Calculated properties

r²SCAN predicts that half-Heusler HfPdSn in F-43m has an E_f of -0.77 eV/atom.
PBE predicts that cubic cesium silver indium chloride has a lattice parameter a of 10.654 Å. In the lab, it shows a = 10.481 Å (cubic double perovskite (elpasolite), powder XRD).
G0W0@r2SCAN predicts that tetragonal bismuth oxyselenide (Bi2O2Se) in I4/mmm (geometry optimized with r2SCAN) has a calculated bandgap energy of 1.19 eV.
LAK predicts that tetragonal dimanganese antimonide (remark: in its own antiferromagnetic order) has a total magnetic moment per atom of 0.00 μB/atom. Experiment gives Mn2Sb (P4/nmm) a saturation moment per atom of 0.624 μB.
vdW-DF2 predicts that YMnO3 in P63cm has an E_f of -3.04 eV/atom.
RPBE gives pyrochlore KOs2O6 a total magnetic moment per atom of 0.00 μB/atom.
rVV10 predicts that cubic Laves phase ytterbium dialuminide has an E_f of -0.43 eV/atom.
MS2 predicts that rock-salt HfC in Fm-3m has a G_iso of 196 GPa, a Young's modulus of a randomly oriented polycrystal of 470 GPa, a polycrystalline Poisson's ratio ν of 0.196, an elastic constant C11 of 557 GPa, an elastic constant C12 of 108 GPa and an elastic constant C13 of 108 GPa. In experiments on it, the shear modulus is 195 GPa (room-temperature experiment of Brown et al. 1966), the Young's modulus is 428 GPa (nanoindentation), the Poisson's ratio is 0.18 (cubic), the C11 is 500 GPa and the C12 is 114 GPa (B1 NaCl, 298 K).
rVV10 gives orthorhombic OsB2 in Pmmn a bulk elastic modulus of 300 GPa. Experiment gives it a bulk modulus of 343 GPa (equation of state).
HSE06+D3 gives marcasite-type RuAs2 in Pnnm a calculated smallest direct band-gap energy Eg,dir of 1.63 eV.
HSEsol predicts that schafarzikite (FeSb2O4) has an E_f of -1.41 eV/atom.
HSE06, corrected for spin-orbit coupling predicts that monoclinic KSb in P2_1/c has a calculated bandgap energy of 1.15 eV. Measurements on it find a band gap of 0.9 eV.